First-principles data

At the HSE03 level, FeAu2In [Pmmm] shows a D(E) averaged from about 0.4 eV below to about 0.4 eV above EF of 0.290 states/eV per atom and a maximum local spin moment of 3.268 μ_B. In experiments on Ni3Al (Cu3Au type, Pm-3m), the band gap is 0 eV (a metal, no gap). At the HISS level, Ni3Al [I4/mmm] (remark: doubtful: it relaxed to a cell whose proportions differ from the given one's by over 8%) shows a calculated E_gap of 0.00 eV. According to SCAN, Cs2PbZn2S4 [C2/m] (+1.6% (001) biaxial strain) has a hole effective mass (harmonic mean over directions) of 1.237 m_0. At the DFT (PBEsol) level, Cd3Ag2Zn2P4 [P-3m1] shows a D(E) averaged from about 0.4 eV below to about 0.4 eV above EF of 0.247 states/eV per atom. At the DFT (PBEsol) level, In2ZnN [Cmcm] ([100] axis strained uniaxially by -3%) shows a D(E) averaged from about 0.2 eV below to about 0.2 eV above EF of 0.218 states/eV per atom, a strain energy per atom of 6.433 meV atom⁻¹ and an applied uniaxial stress (σ > 0 for tension) of -4.131 GPa. According to SevenNet-l3i5 (machine-learned potential), Li3TeS3F [R3m] has a c44 of 1.89 GPa and an isotropic Poisson ratio (VRH) of 0.349. In experiments on unstrained TiO2 (phase not stated), the band gap is 3.2 eV (bulk). According to DFT (PBEsol), ramsdellite TiO2 [Pnma] (+2% biaxial strain in the (100) plane, other dimensions held) has a calculated E_gap of 2.47 eV. At the r2SCAN+SOC level, Ba2ErNbO6 [Fm-3m] shows a maximum local spin moment of 2.840 μ_B and a max. abs. orbital moment on a single atom of 2.751 μ_B. According to DFT (PBEsol), V2Mo5 [C2/m] has a bulk modulus B0 of 259 GPa. At the DFT (PBEsol) level, CdCrRh4Ga2 [P4/mmm] shows a bulk modulus B0 of 204 GPa. According to r2SCAN meta-GGA, Mo2TaNbAs6 [Cm] has a calculated E_gap of 0.00 eV. According to DFT-LDA, Cu3Sc3SiSe8 [P-4] (remark: doubtful: it includes the strain energy of another functional's geometry) has a formation energy from the elements of -0.79 eV atom⁻¹. At the WC level, LiTaO2 [P-6m2] (remark: doubtful: it includes the strain energy of another functional's geometry) shows a formation energy from the elements of -1.85 eV atom⁻¹. According to PET-OMat-S (machine-learned potential), RhIn2 [Fm-3m] has a formation energy from the elements of -0.29 eV atom⁻¹. According to PBEsol+DMFT, FeRuAg2O8 [I-4] has a calculated E_gap of 0.00 eV. Measurements on C3H8ClNO4 (P21/c) at ambient pressure find a volume of 9.71 Å³/atom (293 K, diffraction). At the HSE06+D3 level, C3H8ClNO4 [P2_1/c] (at 4 gigapascals) shows a cell volume per atom of 7.8 A^3/atom.